Simulation summary

| Crystal | Space group | Theory | Remark | ΔE_f [eV atom⁻¹] | observed |
|---|---|---|---|---|---|
| monoclinic ordered Na0.5Cs0.5LaTe2 | P2/m | AM05 | - | -1.36 | - |
| hexagonal AgAu2Al | P63/mmc | hybrid DFT (HSE06) | - | -0.19 | - |
| orthorhombic Hf3TiCN3 | Amm2 | DFT (LDA) | doubtful: it includes the strain energy of another functional's geometry | -1.90 | - |
| triclinic Ba2Se3 | P-1 | DFT (r2SCAN) | - | -1.87 | - |
| cubic Zn3PdCu4 | Im-3m | DFT-PBEsol | - | -0.14 | - |
| antiperovskite Mg3NBi | - | r2SCAN+SOC | - | -0.61 | - |
| tetragonal Hf3ZrCN3 | I4mm | MS1 | doubtful: it includes the strain energy of another functional's geometry | -1.60 | - |
| NaTaO3 | R-3 | hybrid DFT (HSE06) | doubtful: it includes the strain energy of another functional's geometry | -2.75 | NaTaO3 (orthorhombic perovskite, Pnma): formation enthalpy = -1378 kJ/mol (powder, 298 K, oxide melt solution calorimetry with thermochemical cycle) |
| trigonal ZnHg5Se4Te2 | P3m1 | optPBE-vdW | - | -0.15 | - |
| tetragonal Ag2HgPbTe4 | I-42m | DFT (r2SCAN) | - | -0.14 | - |
| tetragonal Rb2SeCl4Br2 | I4/mmm | r2SCAN+D4 | doubtful: it includes the strain energy of another functional's geometry | -1.32 | - |
| CdHfN2 | R-3m | DFT (LDA) | - | -1.06 | - |
| monoclinic Pb6Se5Te | C2/m | PET-OMAD-S (machine-learned potential) | - | -0.50 | - |
| WNb2Rh3 | P4/mmm | DFT (r2SCAN) | - | -0.35 | - |
| tetragonal Y2ScInO | P4/mmm | DFT (r2SCAN) | - | -1.60 | - |
| rhombohedral Ga2SnI6 | R3 | SevenNet-0+D3(BJ) (machine-learned potential) | - | -0.81 | - |
| tetragonal Rb2Mg2H4ClF | I4/mmm | PET-MAD-S 1.6 (machine-learned potential) | - | -1.10 | - |
| orthorhombic Hg6SeTe5 | Pmm2 | PET-MAD-S 1.6 (machine-learned potential) | - | -0.22 | - |
| trigonal ordered Zr1.5Ti0.5BiP | P3m1 | LAK | doubtful: it includes the strain energy of another functional's geometry | -0.88 | - |
| tetragonal Ga4NPAs2 | P-4m2 | PET-OMAD-S (machine-learned potential) | - | -0.23 | - |
| Ti2WAl | P4/mmm | DFT-PBEsol | - | -0.29 | - |
| tetragonal TaPd | P4/mmm | MS2 | doubtful: it includes the strain energy of another functional's geometry | -0.31 | - |
| hexagonal W6Ge2P | P-62m | PET-OMat-S (machine-learned potential) | - | 0.12 | - |
| rhombohedral RbMg4P2Bi | R-3m | PET-MAD-S 1.6 (machine-learned potential) | - | -0.64 | - |
| cubic IrGa2 | Fm-3m | N12 | - | -0.40 | - |
| rhombohedral NaTlSe2 | R3m | DFT-PBEsol | - | -0.49 | - |
| rhombohedral ordered In0.5Ga0.25Al0.25N | R3m | BLYP | doubtful: it includes the strain energy of another functional's geometry | -0.28 | - |
| tetragonal Be3ZnO4 | I-42m | SevenNet-0 (machine-learned potential) | - | -2.39 | - |
| rhombohedral Lu4S | R-3m | DFT (LDA) | doubtful: it includes the strain energy of another functional's geometry | -0.73 | - |
| orthorhombic ordered YAs0.25Sb0.75 | Cmmm | mBEEF | - | -1.38 | - |
| monoclinic PtNbSe4 | P2/m | DFT (LDA) | doubtful: it includes the strain energy of another functional's geometry | -0.45 | - |
| PbAt2 | P63mc | rVV10 | - | -0.69 | - |